{"formula": "As3Ga6NP2", "sg": "P3m1, trigonal", "xc": "TASK", "calculated bandgap energy [eV]": 0.00}
{"formula": "YGaAl2O6", "sg": "Pm", "xc": "SevenNet-0 (machine-learned potential)", "lowest zone-centre optic mode frequency (negative when imaginary) [1/cm]": -112.2}
{"formula": "GaN3Y2", "sg": "Cm, monoclinic", "xc": "GGA-PBE", "heat of formation [eV atom⁻¹]": -1.12}
{"formula": "PbCdSTe", "sg": "R3m", "xc": "revPBE+U", "conduction-band effective mass [m₀]": 0.19}
{"formula": "BRe3", "sg": "Cmcm, orthorhombic", "case": "-1.5% biaxial strain in the (001) plane", "xc": "CHGNet 0.3.0 (machine-learned potential)", "volume per atom [Å³ per atom]": 12.6, "measured": "unstrained BRe3 (Cmcm): volume = 12.21 Å³/atom (diffraction)"}
{"formula": "MnZn", "sg": "Pm-3m", "xc": "revPBE", "remark": "not the ground state", "magnetic moment per atom [μB per atom]": 1.64}
{"formula": "3C-CGe", "case": "+3% biaxial strain in the (001) plane", "xc": "GLLB-SC", "calculated bandgap energy [eV]": 2.00}
{"formula": "Li3Sb", "sg": "Fm-3m, cubic", "xc": "r²SCANh", "calculated minimum direct band gap [eV]": 3.549, "measured": "Li3Sb (Fm-3m): smallest direct gap = 3.1 eV (film, optical)"}
{"formula": "O4SiTi", "sg": "Cmmm, orthorhombic", "xc": "MACE-MPA-0 (machine-learned potential)", "volume per atom [Å³ per atom]": 9.3}
{"formula": "AlC3Ta4 MAX phase", "case": "+2.4% biaxial strain in the (0001) plane", "xc": "r²SCAN", "remark": "doubtful", "strain energy [meV per atom]": 22.64}
{"formula": "GeSi3Ti2", "sg": "C222, orthorhombic", "xc": "r²SCAN", "longest Ti bond length in the first coordination shell [angstrom]": 2.811}
{"formula": "Sb2SiZn", "sg": "R3m, rhombohedral", "xc": "GGA-PBE", "density of states within about 0.2 eV of the Fermi energy [states/eV per atom]": 0.224, "average electron speed at the Fermi level [10⁵ m/s]": 4.516}